| compound | space group | system | lab value | method | remark | result |
|---|---|---|---|---|---|---|
| W2IrRu | P4/mmm | - | - | PET-OMAD-S (machine-learned potential) | - | V/N 14.6 Å3/atom |
| Mg2CdZnO4 | R3m | - | - | LDA | - | computed bandgap 1.47 eV |
| BaCrF6 | R-3m | - | - | MACE-MPA-0 (machine-learned potential) | - | minimum optical phonon frequency ω_min at the Γ point (imaginary modes negative) 43.15 cm^-1 |
| CdAg | I4_1/amd | - | - | WC | doubtful | mean Fermi speed 12.81 10⁵ m/s |
| LiSrP | P-6m2 | +2.4% biaxial strain in the (11-20) plane | - | SG4 | - | minimum optical phonon frequency ω_min at the Γ point (imaginary modes negative) 114.4 cm^-1 |
| HfTaNiSi3 | Amm2 | - | - | HSE06 | without LO-TO splitting | highest phonon wavenumber at q = 0 (without LO–TO splitting) 396 cm^-1 |
| Pd2Si | P4/nmm | - | - | HSE06 | - | density of states within about 0.2 eV of the Fermi energy 0.111 states/eV per atom |
| Mo6CoCu | Pm-3 | - | - | MACE-MPA-0 (machine-learned potential) | - | formation energy per atom 0.08 eV atom⁻¹ |
| Ti2W2N3 | I4/mmm | - | - | PBEsol | without LO-TO splitting | highest phonon wavenumber at q = 0 (without LO–TO splitting) 708 cm^-1 |
| LaEr2Al | P4/mmm | on the lattice of LaEr2In | - | PBEsol | - | magnetization M 1.24 μB/atom |
| HfTi3Rh4As4 | P-43m | - | - | PBEsol | - | hole conductivity effective mass (directional harmonic mean) 0.511 m_0; G_VRH 60.33 GPa; polycrystalline Young's modulus (Hill) 161.9 GPa; maximum phonon frequency at Γ (simulation cell) 280.2 cm^-1; mixing enthalpy with respect to F-43m TiRhAs and F-43m HfRhAs 7.133 meV per atom; Voigt-Reuss-Hill Poisson ratio ν_VRH 0.342 |
| Ce2N2Te | P-3m1 | - | - | PBEsol | - | Debye temperature from elastic constants 325.5 K |
| Ti3VIn2 | P4/mmm | at 10 GPa | - | r2SCAN+SOC | - | density of states within about 0.2 eV of the Fermi energy 0.614 states/eV per atom |
| NaLiTe | P4_2/mmc | - | - | PBEsol | - | formation energy per atom -0.91 eV atom⁻¹ |
| ScZrV2Bi2 | I4mm | - | - | r²SCAN | - | theoretical density 8.722 g/cc; mean distance to the closest neighbouring atom 2.888 Å; unit-cell parameter a 4.140 Å; lattice parameter c 14.57 Å; average nearest-neighbor distance at the 9-coordinate Bi site 2.918 Å |
| Hf2CN4 | P-3m1 | - | - | DD-PBE0 | - | computed smallest direct gap 3.833 eV |
| pyrite-type CoPS | - | - | - | PBEsol+U | - | V/N 12.8 Å3/atom |
| ordered Cs0.5Rb0.5MgCl3 | Fm-3m | - | - | PBEsol | doubtful | hole conductivity effective mass (directional harmonic mean) 1.240 m_0 |
| YScCu2Te4 | P2/m | - | - | PBEsol | - | minimum optical phonon frequency ω_min at the Γ point (imaginary modes negative) 41.15 cm^-1 |
| ordered HgIn0.5Al0.5Br2 | Cm | - | - | r²SCAN | - | hole conductivity effective mass (directional harmonic mean) 0.306 m_0; G_VRH 3.78 GPa; polycrystalline Young's modulus (Hill) 9.97 GPa; Voigt-Reuss-Hill Poisson ratio ν_VRH 0.320; longitudinal wave velocity of the polycrystalline aggregate 1.661 km s⁻¹ |
| CaAl2O4 | P2_1/m | - | CaAl2O4 (P21/c): volume 12.76 Å³/atom (diffraction) | SevenNet-0 (machine-learned potential) | - | V/N 10.7 Å3/atom |
| KCuSe | P-6m2 | - | - | r2SCANh | - | computed bandgap 1.12 eV |
| Mg2BiS | R-3m | - | - | r²SCAN | - | V/N 22.2 Å3/atom |
| Ca2CoPt3 | R-3m | - | - | HSE06 | not the ground state | bulk modulus B 119 GPa |
| NbAl2 | P6/mmm | - | - | HSE06 | - | computed bandgap 0.00 eV |
| NbCoSi | F-43m | +4.5% uniaxial strain along [111], other dimensions held | - | r²SCAN | - | strain energy per atom 29.67 meV per atom; uniaxial stress (tension positive) 14.15 GPa |
| AlGeTe3 | P-31m | - | - | LDA | without LO-TO splitting | highest phonon wavenumber at q = 0 (without LO–TO splitting) 297 cm^-1 |
| VAgGa | P4/nmm | - | - | r²SCAN | - | formation energy per atom -0.11 eV atom⁻¹ |
| Nb4V3Mo2 | P-3m1 | - | - | r²SCAN | - | theoretical density 8.309 g/cc; mean distance to the closest neighbouring atom 2.643 Å; unit-cell parameter a 4.509 Å; lattice parameter c 8.132 Å; V-site bond distance averaged over the first neighbor shell 2.873 Å |
| SrNiSi2 | R3m | - | - | SevenNet-0 (machine-learned potential) | - | V/N 19.3 Å3/atom |
| BaZnIn | C2/m | - | - | r2SCAN+SOC | - | V/N 29.5 Å3/atom |
| hexagonal La2O3 | P-3m1 | -0.75% uniaxial strain along [1-100] | - | r²SCAN | - | mean strain normal to the load axis 0.330 % |